| Compound | Symmetry | System | Functional | Remark | Highest zone-center phonon frequency [cm⁻¹] | experiment |
|---|---|---|---|---|---|---|
| zinc-blende ZnTe | - | uniaxial strain ε = -1.6% along [111] | r2SCAN | without LO-TO splitting | 181 | unstrained ZnTe (F-43m): highest zone-centre phonon 176.8 cm⁻¹ (inelastic neutron scattering at room temperature) |
| ZrTiSe4 | P2/m | -1% uniaxial strain along [010] | rVV10 | without LO-TO splitting | 267 | - |
| hexagonal SrSn5 | P6/mmm, #191 | - | PET-OMAD-S (machine-learned potential) | without LO-TO splitting | 144 | - |
| monoclinic RuGe2 | C2/m, #12 | uniaxial strain ε = -1% along [100] | PBEsol | without LO-TO splitting | 338 | - |
| orthorhombic Sn4SiGe5 | Imm2, #44 | under biaxial strain of -3% in the (010) plane | r2SCAN | without LO-TO splitting | 366 | - |
| tetragonal Ti2VSi2 | P4/mbm, #127 | uniaxial strain ∥ [110]: +1%, transverse dimensions constant | HSE06 | without LO-TO splitting | 500 | - |
| rhombohedral YNaO2 | R-3m, #166 | at the lattice parameters of YCuO2 | r2SCAN | without LO-TO splitting | 762 | - |
| Au2CdGeS3Se | Cm | - | r2SCAN | without LO-TO splitting | 382 | - |
| cubic FePd7 | Fm-3m, #225 | - | r2SCAN | without LO-TO splitting | 237 | - |
| orthorhombic La2BiSb2 | Immm, #71 | - | PBEsol | without LO-TO splitting | 147 | - |
| AlAsSiSe | P3m1 | -1% uniaxial strain along [11-20] | r²SCAN+D3(BJ) | without LO-TO splitting | 504 | - |
| tetragonal Sc2HfCu | P4/mmm, #123 | - | MACE-MPA-0 (machine-learned potential) | without LO-TO splitting | 171 | - |
| PbSWO6 | P3 | - | r2SCAN | without LO-TO splitting | 1005 | - |
| trigonal Pd2Tl3 | P-3m1, #164 | - | vdW-DF | without LO-TO splitting | 118 | - |
| monoclinic Ga3Al2Bi3Sb2 | C2, #5 | under biaxial strain of +2.4% in the (001) plane | r2SCAN | without LO-TO splitting | 286 | - |
| rhombohedral LaYBi2 | R-3m, #166 | - | PBEsol | without LO-TO splitting | 158 | - |
| orthorhombic IrSbTe | Pca2_1, #29 | - | r2SCAN | without LO-TO splitting | 209 | - |
| trigonal CaScCu2Si2 | P-3m1, #164 | - | SevenNet-0 (machine-learned potential) | without LO-TO splitting | 302 | - |
| monoclinic HgPb2Cl4 | C2/m, #12 | at the lattice parameters of HgPb2Br4 | PET-OMAD-S (machine-learned potential) | without LO-TO splitting | 185 | - |
| Ti3Sn | Pm-3m | +1% uniaxial strain along [111], other dimensions held | vdW-DF-cx | without LO-TO splitting | 246 | - |
| orthorhombic Ba2PdO4 | Cmmm, #65 | - | PBEsol | without LO-TO splitting | 483 | - |
| monoclinic Ga5P2As3 | C2, #5 | at the lattice parameters of In5P2As3 | r2SCAN | without LO-TO splitting | 266 | - |
| paramontroseite vanadium(IV) oxide | - | - | PET-OMat-S (machine-learned potential) | doubtful: it relaxed to a cell whose proportions differ from the given one's by over 8%; without LO-TO splitting | 787 | VO2 (low-temperature phase, P21/c): highest zone-centre phonon 710 cm⁻¹ (infrared-active, E perpendicular to a_m, infrared spectroscopy) |
| trigonal YSc2S3 | P-3m1, #164 | - | PBEsol | without LO-TO splitting | 320 | - |